TaSiCSn in Cm, pressurized to 0.5 GPa | GGA-PBEsol | volume 16.5 Å³/atom
Cs2Pb2Br3I3 in Cmmm | GGA-PBE (remark: doubtful: it includes the strain energy of another functional's geometry) | energy of formation -1.26 eV/atom
InGa2AlAs4 in Pm | DFT-LDA | energy of formation -0.32 eV/atom
Sr2TiGeO6 in Fm-3m | r2SCAN meta-GGA | volume 11.5 Å³/atom
4H-germanium, pressurized to 3 GPa | PBE0 | computed band gap 1.32 eV
YPt2InP in P4/nmm | PET-MAD-S 1.6 (machine-learned potential) | energy of formation -0.86 eV/atom
Ti3NbSi2Ge2 in Pmmm | r2SCAN meta-GGA | volume 15.6 Å³/atom
LiZnN in F-43m | GGA-PBE | volume 10.0 Å³/atom; vs experimental value: volume 9.67 Å³/atom (diffraction)
BiSc2InN4 in P4/mmm | GGA-PBEsol | volume 13.0 Å³/atom
V2GeO in Cmmm, pressurized to 16 GPa | GGA-PBEsol | volume 11.1 Å³/atom
La4CuAlO8 in C2/m | MACE-MPA-0 (machine-learned potential) | volume 13.9 Å³/atom
Li2NbTaO6 in R-3, ordered, space group R-3, 0% unlike pairs | SevenNet-l3i5 (machine-learned potential) | volume 11.7 Å³/atom
TiNbP2 in P-6m2, pressurized to 6 GPa | GGA-PBE | density of states within about 0.2 eV of the Fermi level 0.656 states/eV per atom | mean Fermi velocity 3.731 10⁵ m/s
K2AgFeF6 in Fm-3m | CHGNet 0.3.0 (machine-learned potential) | volume 16.8 Å³/atom
Cd4MnSe5 in R3m | GGA-PBEsol | lattice constant a 4.275 Å | lattice constant c 52.08 Å | density 5.435 g/cm³ | mean distance to the nearest neighbour 2.596 Å | shortest distance from Mn to its first shell of neighbours 2.492 Å | longest distance from Mn to its first shell of neighbours 2.556 Å
Mn2BiCl in P-6m2 | GGA-PBE | volume 23.7 Å³/atom
SrSnO3 (strontium stannate) in P4/mbm | GGA-PBEsol | volume 13.2 Å³/atom; vs experimental value: SrSnO3 (Pnma): volume 13.07 Å³/atom (diffraction)
LuIn2GaO6 in R3 | SevenNet-l3i5 (machine-learned potential) | shear modulus (Hill average) 64.61 GPa | Young's modulus (Hill average) 171.3 GPa | elastic constant C11 275.6 GPa | elastic constant C12 141.1 GPa | elastic constant C13 109.0 GPa | elastic constant C33 221.9 GPa
InGa2SbBi2 in P3m1, -0.75% (0001) biaxial strain | GGA-PBEsol | density of states within about 0.2 eV of the Fermi level 0.074 states/eV per atom | energy relative to the unstrained cell 1.021 meV/atom | mean in-plane stress, positive in tension -0.659 GPa
TaW3S4Se4 in P3m1, uniaxially strained by -1% along [1-100] | PBE+D3(BJ) | density of states within about 0.4 eV of the Fermi level 0.196 states/eV per atom | energy relative to the unstrained cell 1.224 meV/atom | uniaxial stress, positive in tension -2.072 GPa
RuCoNi2Si8 in R3m, pressurized to 6 GPa | PET-OMat-S (machine-learned potential) | volume 13.2 Å³/atom
Co2RuPtCu4 in P4mm | DFT-LDA | net moment 0.21 μB/atom
YSc2N3 in C2/m | PET-OMat-S (machine-learned potential) | shear modulus (Hill average) 133.8 GPa | Young's modulus (Hill average) 319.7 GPa | highest zone-centre vibration of the computed cell 596.3 cm⁻¹ | energy relative to the Immm order -4.370 meV/atom
Zr4Si3Ge in P2/m | GGA-PBE | energy of formation -0.58 eV/atom
Pb2AlBiO6 in Fm-3m, pressurized to 8 GPa | GGA-PBEsol | volume 12.2 Å³/atom
ZrO2 (zirconia) in Pbcn | PBE0 | computed band gap 6.75 eV; vs experimental value: ZrO2 (phase not stated): band gap 5.8 eV (gate oxide)
BaHgSe2 in R-3m | GGA-PBE | lowest optical phonon at the zone centre (negative if imaginary) 49.12 cm⁻¹
2H delafossite copper aluminum oxide, pressurized to 8 GPa | GGA-PBE | computed smallest direct gap 2.463 eV
ZrTiO4 (zirconium titanate) in P2/c | PET-OMat-S (machine-learned potential) (remark: without LO-TO splitting) | top optical phonon 778 cm-1; vs experimental value: ZrTiO4 (alloy, Pbcn): highest zone-centre phonon 799 cm⁻¹ (Raman spectroscopy)
SiP (silicon phosphide), free-standing 2D crystal | HSE06@PBE | electron affinity 3.57 eV
AsTaF8 in Cmmm | PBE+D3(BJ) (remark: doubtful) | hole mass (harmonic mean over directions) 2.675 m_e
perovskite barium stannate | GGA-PBEsol | bulk modulus 150 GPa; vs experimental value: bulk modulus 176 GPa (cubic perovskite, powder, 300 K, high-pressure synchrotron x-ray diffraction)